At the PW91 level, Bi substituting for Pb in a sheet of PbFI (under +1.5% of biaxial strain in its plane, 1 in 8) (remark: doubtful: it includes the strain energy of another functional's geometry) shows a substitution energy of 1.69 eV.

At the PBEsol level, a (11$\bar{2}$0)-oriented hexagonal diamond silicon surface (5.7 Å thick hydrogen-passivated film) shows an electron affinity of 3.11 eV.

At the MACE-MPA-0 (machine-learned potential) level, FeCoNi (Imm2) shows a bulk modulus of 172 GPa. Experimentally, FeCoNi (alloy, Fm-3m) has a bulk modulus of 177 GPa (from single-crystal sound velocities).

At the PBEsol level, Ni$_{\mathrm{Ag}}$ (site 2 of 3) in monoclinic Ag$_3$Cu$_3$Sn$_2$ intermetallic (Pm) (with 16.7% nickel) shows a lattice constant a of 4.839 Å, a lattice constant b of 4.442 Å, a lattice constant c of 5.796 Å, a mean distance from the doped site to its 12 nearest neighbours of 2.802 Å and a change in volume per atom of -3.353 %.

At the PET-OMAD-S (machine-learned potential) level, orthorhombic ordered Hf$_{0.5}$Zr$_{0.5}$Si (Pmn2$_1$) shows a volume of 17.0 Å³/atom.

According to HSE06+D3(BJ), orthorhombic tungsten molybdenum silicide (WMo$_2$Si$_6$) (C222) has a calculated band gap of 0.41 eV.

At the r2SCAN level, CuAu-type Ga$_{0.5}$In$_{0.5}$P shows a calculated widest gap near the Fermi level of 1.424 eV and a calculated gap between filled and empty levels of 1.424 eV. Experiment gives Ga0.5In0.5P (alloy, F-43m) a band gap of 1.9 eV (298 K, direct, disordered, lattice-matched to GaAs, spectroscopic ellipsometry).

At the rVV10 level, a neutral Li interstitial in Ge2SbAlTe5 (P3m1) (36-atom cell) shows a largest shift of a host atom of 0.212 Å.

At the PBE level, a (111)-oriented vacancy-ordered double perovskite cesium hexachlorostannate surface (12.4-Å-thick slab) shows a calculated smallest direct gap of 2.698 eV. Experimentally, bulk Cs2SnCl6 (cubic vacancy-ordered double perovskite, Fm-3m) has an optical gap of 3.97 eV (powder, UV-visible reflectance/absorption).

At the r2SCAN level, monoclinic In$_4$Ga$_2$AsP$_5$ (Cm) shows a density of 4.736 g/cm³, a mean distance to the nearest neighbour of 2.435 Å, a lattice constant a of 7.097 Å, a lattice constant b of 12.25 Å, a lattice constant c of 7.097 Å and a β of the conventional cell of 109.7 °.

At the LDA level, In$_{\mathrm{Si}}$ in a sheet of silicon ditelluride (with 25% indium) shows a density of states within about 0.4 eV of the Fermi level of 0.458 states/eV per atom.

At the PBEsol level, a 2D form of zirconium disulfide shows a lattice constant a of 3.633 Å, a mean distance to the nearest neighbour of 2.550 Å, a height between the outermost atoms of 2.900 Å and a mean distance from S to its 3 nearest neighbours of 2.550 Å.

According to PBE+D3, the (110) surface plane of cubic AuGa$_2$ intermetallic (Fm$\bar{3}$m) (11.0-Å-thick slab) has a work function of 4.50 eV.

According to PBE+D3(BJ), a 2D form of ordered InTe$_{0.5}$Se$_{0.5}$ (remark: doubtful: it includes the strain energy of another functional's geometry) has an energy of mixing from InSe and InTe as such sheets of 1.981 meV/atom.

According to r2SCAN, SnSi9 (Cm) has a lattice constant a of 6.795 Å, a lattice constant b of 3.923 Å and a lattice constant c of 16.23 Å.

At the PBEsol level, Heusler LiAg2Sn (Fm-3m) shows a volume of 17.4 Å³/atom. When LiAg2Sn (Fm-3m) is measured, the volume is 17.90 Å³/atom (293 K, diffraction).

According to HSE06@PBE, the (11$\bar{2}$0) surface plane of trigonal cesium palladium carbide (Cs$_2$PdC$_2$) (P$\bar{3}$m1) (8.6-Å-thick slab) has an electron affinity of 1.48 eV.

According to LDA, V$_{\mathrm{B}}^{×}$ in orthorhombic AlB$_2$P$_3$ (Cmc2$_1$) (pure-element reservoirs, 72-atom supercell) (remark: doubtful: it includes the strain energy of another functional's geometry) has a formation energy of 3.49 eV.

According to HSE06@PBE, V$_{\mathrm{S}}^{×}$ in greenockite (cadmium sulfide) (36-atom supercell) has a calculated widest gap near the Fermi level of 2.729 eV and a calculated gap between filled and empty levels of 2.729 eV. In the lab, undoped CdS (hexagonal, P63mc) shows a band gap of 2.42 eV.

At the LDA level, Ti$_{\mathrm{i}}^{×}$ in hexagonal titanium zinc tin nitride (Ti$_4$ZnSnN$_2$) (P$\bar{6}$m2) (pure-element reservoirs, 32-atom supercell) shows a formation energy of 0.80 eV.

At the vdW-DF-cx level, a (010)-oriented orthorhombic tantalum pentoxide surface (Cmmm) (19.5-Å-thick slab) shows an ionization potential of 5.50 eV.

At the r2SCAN level, a 2D form of ordered Hf$_{0.75}$Zr$_{0.25}$Se$_{1.25}$S$_{0.75}$ shows a formation energy of -1.65 eV/atom.

At the PBE level, the (010) surface of PdNiSi2 (P21/m) (6.8 Å film) shows a surface energy of 1.52 J/m2.

According to PBE, monoclinic ordered In$_{0.375}$Ga$_{0.5}$Al$_{0.125}$N (Pm) has a lattice constant a of 5.802 Å, a lattice constant b of 3.329 Å, a lattice constant c of 10.85 Å and a β of the conventional cell of 90.52 °.